DFT results

VW<sub>3</sub>S<sub>4</sub>Te<sub>4</sub> (#156) by HSE06 (remark: doubtful) → max. atomic spin moment m<sub>s</sub> 1.859 μ_B
C<sub>16</sub>H<sub>8</sub>Br<sub>8</sub>GaS<sub>4</sub>Se<sub>8</sub> (#15), -0.5% uniaxial strain along [001] by r2SCAN+D3(BJ) → volume per atom 18.7 Å³ per atom; vs experiment: unstrained C16H8Br8GaS4Se8 (C2/c): volume 19.03 Å³/atom (293 K, diffraction)
HfTiPd2Ni2Al2 (Pmn21) by r2SCAN → maximum first-shell Al–neighbour separation r<sub>max</sub> 3.094 Å
La<sub>3</sub>Cu<sub>4</sub>Ge<sub>4</sub> (#217) by HSE06 → calculated bandgap 0.00 eV
Ba<sub>2</sub>BiO<sub>3</sub>F (#129) by r2SCAN → m<sub>h</sub>* (harmonic average over directions) 0.267 mₑ
CsHg<sub>2</sub>AlTe<sub>4</sub> (#23) by PBEsol+D3(BJ) (remark: doubtful: it relaxed to a cell whose proportions differ from the given one's by over 8%) → electron effective mass 0.16 mₑ
ordered PbSn<sub>2</sub>ZnSe<sub>0.5</sub>S<sub>3.5</sub> (#1) by PBEsol → electron effective mass 0.27 mₑ
Y<sub>2</sub>TaN<sub>3</sub>O (#71) by HISS (remark: without LO-TO splitting) → highest phonon wavenumber at q = 0 (without LO–TO splitting) 798 1/cm
PtPd6Ag (P4/mmm) by OFR2 → density of states within about 0.2 eV of the Fermi energy 1.773 states/eV per atom
SiS2 (P42/nmc), on the lattice of GeS2 by rVV10 → mean NN distance 2.211 Å, average nearest-neighbor distance at the 4-coordinate Si site 2.211 Å
Rb2CaMgSb2 (P-4m2), +1% uniaxial strain along [001], other dimensions held by r2SCAN → strain energy 0.336 meV/atom, σ<sub>uniaxial</sub> (tensile > 0) 0.307 GPa
C<sub>18</sub>H<sub>12</sub>N<sub>4</sub> (#2), -1.5% biaxial strain in the (001) plane by HSE06+D3 (remark: doubtful) → m<sub>h</sub>* (harmonic average over directions) 0.849 mₑ
MgSnB<sub>4</sub> (#191) by PBEsol → bulk modulus 121 GPa
Cr<sub>3</sub>Pt<sub>4</sub>Cu (#123) by PBEsol (remark: not the ground state) → volume per atom 13.2 Å³ per atom
MnBPb (#11), spins up-up-down-down by AM05 → magnetic moment per atom 0.00 μB/atom
Au<sub>7</sub>AgPdSn<sub>3</sub> (#44) by HSE06 (remark: doubtful: it includes the strain energy of another functional's geometry) → enthalpy of formation -0.12 eV per atom